Relaxed structures from a DFT study of InAs (F-43m) with Tl on 1.56% of the In sites (2.8×10²⁰ cm⁻³); periodic array of neutral dopants, at the undoped r2SCAN+rVV10 lattice

They can include metastable forms, forms that only their symmetry keeps from distorting, and reference structures, such as a clean host or a free molecule. Many lattices were held, and may come from another functional.

A doped cell (64 As, 63 In and 1 Tl atoms), relaxed in r2SCAN on the undoped crystal's lattice:
128
Lattice="0 12.1647 12.1647 12.1647 0 12.1647 12.1647 12.1647 0" pbc="T T T"
Tl 0 0 0
In 6.082 6.082 0.003
As 1.548 1.548 1.548
As 4.564 4.564 1.522
As 7.601 7.601 1.522
As 10.617 10.617 1.548
In 6.083 3.042 3.042
In 3.042 6.083 3.042
In 9.123 6.082 3.042
In 6.082 9.123 3.042
As 4.564 1.522 4.564
As 1.522 4.564 4.564
As 7.603 4.562 4.562
As 4.562 7.603 4.562
As 10.643 7.601 4.564
As 7.601 10.643 4.564
As 13.685 10.644 4.562
As 10.644 13.685 4.562
In 6.082 0.003 6.082
In 3.042 3.042 6.083
In 9.123 3.042 6.082
In 0.003 6.082 6.082
In 6.082 6.082 6.082
In 12.162 6.082 6.082
In 3.042 9.123 6.082
In 9.123 9.123 6.083
In 15.206 9.123 6.083
In 6.082 12.162 6.082
In 12.165 12.165 6.082
In 9.123 15.206 6.083
As 7.601 1.522 7.601
As 4.562 4.562 7.603
As 10.643 4.564 7.601
As 1.522 7.601 7.601
As 7.603 7.603 7.603
As 13.685 7.602 7.602
As 4.564 10.643 7.601
As 10.644 10.644 7.603
As 16.727 10.644 7.602
As 7.602 13.685 7.602
As 13.685 13.685 7.603
As 10.644 16.727 7.602
In 6.082 3.042 9.123
In 3.042 6.082 9.123
In 9.123 6.083 9.123
In 15.206 6.083 9.123
In 6.083 9.123 9.123
In 12.165 9.123 9.123
In 18.246 9.123 9.123
In 9.123 12.165 9.123
In 15.206 12.164 9.123
In 6.083 15.206 9.123
In 12.164 15.206 9.123
In 9.123 18.246 9.123
As 10.617 1.548 10.617
As 7.601 4.564 10.643
As 13.685 4.562 10.644
As 4.564 7.601 10.643
As 10.644 7.603 10.644
As 16.727 7.602 10.644
As 1.548 10.617 10.617
As 7.603 10.644 10.644
As 13.685 10.644 10.644
As 19.767 10.644 10.644
As 4.562 13.685 10.644
As 10.644 13.685 10.644
As 16.726 13.685 10.644
As 7.602 16.727 10.644
As 13.685 16.726 10.644
As 10.644 19.767 10.644
In 6.082 6.082 12.162
In 12.165 6.082 12.165
In 9.123 9.123 12.165
In 15.206 9.123 12.164
In 6.082 12.165 12.165
In 12.165 12.165 12.165
In 18.247 12.165 12.165
In 9.123 15.206 12.164
In 15.206 15.206 12.165
In 21.282 15.212 12.168
In 12.165 18.247 12.165
In 15.212 21.282 12.168
As 10.644 4.562 13.685
As 7.602 7.602 13.685
As 13.685 7.603 13.685
As 4.562 10.644 13.685
As 10.644 10.644 13.685
As 16.726 10.644 13.685
As 7.603 13.685 13.685
As 13.685 13.685 13.685
As 19.767 13.685 13.685
As 10.644 16.726 13.685
As 16.727 16.727 13.685
As 13.685 19.767 13.685
In 9.123 6.083 15.206
In 6.083 9.123 15.206
In 12.164 9.123 15.206
In 9.123 12.164 15.206
In 15.206 12.165 15.206
In 21.282 12.168 15.212
In 12.165 15.206 15.206
In 18.246 15.206 15.206
In 24.326 15.212 15.212
In 15.206 18.246 15.206
In 12.168 21.282 15.212
In 15.212 24.326 15.212
As 10.644 7.602 16.727
As 7.602 10.644 16.727
As 13.685 10.644 16.726
As 10.644 13.685 16.726
As 16.727 13.685 16.727
As 13.685 16.727 16.727
As 19.768 16.726 16.726
As 16.726 19.768 16.726
In 9.123 9.123 18.246
In 12.165 12.165 18.247
In 15.206 15.206 18.246
In 18.247 18.247 18.247
As 10.644 10.644 19.767
As 13.685 13.685 19.767
As 16.726 16.726 19.768
As 19.768 19.768 19.768
In 15.212 12.168 21.282
In 12.168 15.212 21.282
In 24.326 21.282 21.282
In 21.282 24.326 21.282
In 15.212 15.212 24.326
In 21.282 21.282 24.326
